[G0W0 from r²SCAN] carlinite (thallium(I) sulfide), r2SCAN+rVV10 optimized structure: computed min. direct gap = 1.70 eV [measured: band gap = 1.12 eV (anti-CdI2-type superstructure, optical absorption)]
[vdW-DF-cx] zinc-blende gallium arsenide in F-43m: computed min. direct gap = 0.38 eV [measured: band gap = 1.42 eV (300 K, bulk)]